Computed values

compound  symmetry  system  experiment  theory  remark  result
WMo$_5$Nb$_4$Ta$_2$  I4/mmm  -  -  DFT (PBEsol)  -  longitudinal sound velocity v$_l$ (polycrystalline) 5.500 km s⁻¹; transverse wave speed c$_T$ in a polycrystalline solid 2.727 km s⁻¹; elastic Debye temperature θ$_D$ 359.2 K
CdPdCaBa  R3m  -  -  HSE06 hybrid DFT  -  elastic stiffness constant C$_{44}$ 11.08 GPa
Ca4Cl5F3  Pm  -  -  r²SCAN+D3(BJ)-ATM  -  electron effective mass m* 1.06 m₀
Pt$_2$NbSe$_4$Te$_2$  C2/m  -  -  rVV10  -  mean bond length between the Nb site and its 6 nearest neighbours 2.704 Å
1T-SnS$_2$  -  under biaxial strain of -0.8% in the (10-10) plane  -  CHGNet 0.3.0+D3(BJ) (machine-learned potential)  -  lowest optical-branch frequency at the BZ center (negative for an imaginary mode) 140.5 1/cm
CrAu2Pd  P4/mmm  -  -  r2SCAN meta-GGA  -  mean atomic volume 16.2 Å³/atom
Al$_3$PdTi$_2$  R-3m  -  -  HSE06 hybrid DFT  -  mean atomic volume 15.7 Å³/atom
In$_3$AuBa$_2$  Cm  at 4 GPa  -  r²SCAN+SOC  -  mean atomic volume 28.3 Å³/atom
Al$_2$MgS$_4$  P-42m  -  Al2MgS4 (Pnma): volume 19.10 Å³/atom (diffraction)  MACE-MPA-0 (machine-learned potential)  -  mean atomic volume 22.0 Å³/atom
anti-ThCr2Si2-type Er2BiO2  I4/mmm  -  -  HSEsol  -  calculated VBM–CBM gap 0.00 eV
SiO2  P1  -  SiO2 (P3121): formation enthalpy -910.9 kJ/mol (298 K, Kubaschewski thermochemical tables)  N12  doubtful: it includes the strain energy of another functional's geometry  enthalpy of formation -2.88 eV atom⁻¹
V$_2$ScLuO$_8$  I-4m2  -  -  HISS  -  elastic Debye temperature θ$_D$ 494.7 K